Formula	Symmetry	Case	expt.	Theory	Remark	Result
WPb2	P6222	-	-	PBE	-	calculated band gap 0.00 eV
Cu7InO4	C2/m, No. 12	N-on-O substitution (3-fold site), 1 in 8	-	revTPSS	doubtful: it includes the strain energy of another functional's geometry	substitution energy 2.58 eV
Zn2Mg3O5 (100) surface	C2/m, No. 12	4.3 Å film	-	SevenNet-0 (machine-learned potential)	-	surface energy 2.20 J/m²
Sn2GeSi3N8	Pm	neutral Ge-on-Si antisite (site 2 of 3), 28-atom cell, from the pure elements	-	SevenNet-0 (machine-learned potential)	-	formation energy 2.12 eV
BiSbI6	R-3, No. 148	-	-	PET-OMat-S+D3(BJ) (machine-learned potential)	-	shear modulus (Hill average) 7.12 GPa; Young's modulus (Hill average) 17.66 GPa; elastic constant C11 25.85 GPa; elastic constant C12 6.44 GPa; elastic constant C13 5.31 GPa; elastic constant C33 17.86 GPa
chalcopyrite copper indium diselenide	I-42d, No. 122	neutral Cu-on-Se antisite defect, 32-atom cell, from the pure elements	-	MACE-MPA-0+D3(BJ) (machine-learned potential)	-	formation energy 2.69 eV
ZnCdO2 (010) surface	Pmc21, No. 26	6.1 Å film	-	PBE	-	surface energy 0.68 J/m²
CoPd	R-3m	(11-20) surface, 5.3 Å film	-	PBEsol	-	magnetic moment 1.12 μB per atom
GaAlP2	P-4m2, No. 115	-	-	PBEsol	-	density 3.246 g/cm³; mean distance to the nearest neighbour 2.361 Å; mean distance from Al to its 4 nearest neighbours 2.363 Å; mean distance from Ga to its 4 nearest neighbours 2.361 Å
molybdenum trioxide (MoO3)	P4/nmm, No. 129	-	MoO3 (Pnma): volume = 12.68 Å³/atom (diffraction)	PET-OMAD-S (machine-learned potential)	-	volume 14.1 Å³ per atom
GaIn2As3	P3m1, No. 156	-	-	r²SCAN	-	calculated gap between filled and empty levels 0.067 eV
ferroelectric sodium nitrite	-	neutral Na interstitial, 32-atom cell, from the pure elements	-	SCAN	doubtful: it includes the strain energy of another functional's geometry	formation energy -0.32 eV
face-centered cubic palladium	-	-	bulk modulus = 195 GPa	MACE-MPA-0 (machine-learned potential)	-	bulk modulus 141 GPa
CaF2-type cobalt disilicide	-	Cu-on-Co substitution, 1 in 8	-	AM05	-	density of states within about 0.4 eV of the Fermi level 0.287 states/eV per atom
Al3Ga2AsSb4	Cm, No. 8	neutral missing Ga atom (next to 4 Sb), 30-atom cell, from the pure elements	-	PBE	doubtful: it includes the strain energy of another functional's geometry	formation energy 1.63 eV
thortveitite-type yttrium disilicate	-	Ga-on-Si substitution, 16.7% Ga	-	PBE	-	net spin moment of the cell 1 μB; largest spin moment on one atom 0.296 μB
Ge4Bi3SbTe10	Pm, No. 6	-	-	PBEsol	doubtful: the k-mesh, or the interpolation on it, may be too coarse	energy of mixing from Ge2Sb2Te5 and Ge2Bi2Te5 in the Cm structure 1.325 meV/atom
6H-zinc sulfide (10-10) surface	P63mc, No. 186	7.7 Å film	ZnS (phase not stated): ionisation energy = 7.5 eV (photothreshold)	PBEsol	-	ionization energy 5.11 eV
TiHfSi2 (010) surface	Pmc21, No. 26	15.4 Å film	-	RPBE	-	density of states within about 0.2 eV of the Fermi level 0.623 states/eV per atom
Nb5TaN6	R32, No. 155	-	-	MACE-MPA-0 (machine-learned potential)	-	elastic constant C44 134.4 GPa; Poisson's ratio (Hill average) 0.310
Cd2AsBr (11-20) surface	P3m1, No. 156	4.2 Å film	-	PBE	-	electron affinity 4.11 eV
AlInCu2O4 (11-20) surface	P-3m1, No. 164	6.1 Å film	-	PBEsol+U	-	electron affinity 4.30 eV
CdCaAsCl	P-6m2	(11-20) surface, 7.0 Å film	-	PBE	-	mean distance to the nearest neighbour 2.646 Å; distance between the film's outermost nuclei 5.121 Å; shortest distance between two atoms 2.587 Å
Nb2ScYO8	P2, No. 3	-	-	r2SCAN+D3(BJ)-ATM	-	volume 11.8 Å³ per atom
RuO2	P42/mnm	-	volume = 10.45 Å³/atom (diffraction)	MACE-MPA-0 (machine-learned potential)	-	volume 11.0 Å³ per atom
MnP-type IrSi	Pnma	(100) surface, 8.4 Å film	-	LDA	-	density of states within about 0.2 eV of the Fermi level 0.634 states/eV per atom
InGaAsSb	Pmm2	-	-	PBEsol	-	volume 28.3 Å³ per atom
TiGa3	Pm-3m	neutral Ti-on-Ga antisite, 32-atom cell	-	r²SCAN	-	mean outward shift of the defect site's first shell of neighbours -0.017 Å; largest shift of a host atom 0.108 Å
Ni3Cl5Br	Cm, No. 8	-	-	rev-vdW-DF2	-	volume 20.1 Å³ per atom
1T-PtSSe	-	-	-	LDA	doubtful: it includes the strain energy of another functional's geometry	formation energy -0.47 eV per atom
alumina (Al2O3)	-	(0001) slab, about 9 Å thick, with In for the outermost Al	-	PBEsol	-	calculated band gap 2.08 eV
Nb3C2N	P6322, No. 182	-	-	PET-OMAD-S (machine-learned potential)	-	formation energy -0.85 eV per atom